Calculated properties

Experiment gives GeZrO4 (I41/a) a highest zone-centre phonon of 802 cm⁻¹ (powder, Raman spectroscopy). PBEsol predicts that monoclinic GeZrO4 (space group Pc) (remark: without LO-TO splitting) has a highest optical phonon frequency at Γ of 767 cm⁻¹. PET-MAD-S 1.6+D3(BJ) (machine-learned potential) gives hexagonal La2SSe2 (space group P-6m2) (+1.2% isotropic strain within the (10-10) plane) (remark: without LO-TO splitting) a highest optical phonon frequency at Γ of 321 cm⁻¹. r2SCAN+rVV10+SOC predicts that tetragonal Zn3SeTe2 (space group I-4m2) (remark: without LO-TO splitting) has a highest optical phonon frequency at Γ of 209 cm⁻¹. PBE predicts that rhombohedral ordered AlP0.5As0.5 (space group R3m) (remark: without LO-TO splitting) has a highest optical phonon frequency at Γ of 408 cm⁻¹. PBE predicts that cubic PtGe (space group F-43m) (remark: without LO-TO splitting) has a highest optical phonon frequency at Γ of 221 cm⁻¹. LDA gives CsKO (space group F-43m) (+1.6% biaxial strain in the (111) plane, other dimensions held) (remark: without LO-TO splitting) a highest optical phonon frequency at Γ of 184 cm⁻¹. PBEsol gives trigonal NbRe2 (space group P-3m1) (remark: without LO-TO splitting) a highest optical phonon frequency at Γ of 222 cm⁻¹. MACE-MPA-0 (machine-learned potential) predicts that monoclinic ordered AgCl0.8Br0.2 (space group C2/m) (remark: without LO-TO splitting) has a highest optical phonon frequency at Γ of 178 cm⁻¹. PBE+D3(BJ) predicts that a sheet of Ge (remark: without LO-TO splitting) has a highest optical phonon frequency at Γ of 317 cm⁻¹. MACE-MPA-0 (machine-learned potential) gives VNb2TaC4 (space group R3m) (remark: without LO-TO splitting) a highest optical phonon frequency at Γ of 681 cm⁻¹. MACE-MPA-0 (machine-learned potential) predicts that trigonal Ga2BP3 (space group P3m1) (remark: without LO-TO splitting) has a highest optical phonon frequency at Γ of 557 cm⁻¹. In the lab, TiO2 (C2/m) shows a highest zone-centre phonon of 857 cm⁻¹ (nanostructure, Raman spectroscopy). Buckingham (force field) gives TiO2-B (external pressure of 6 GPa) (remark: without LO-TO splitting) a highest optical phonon frequency at Γ of 970 cm⁻¹.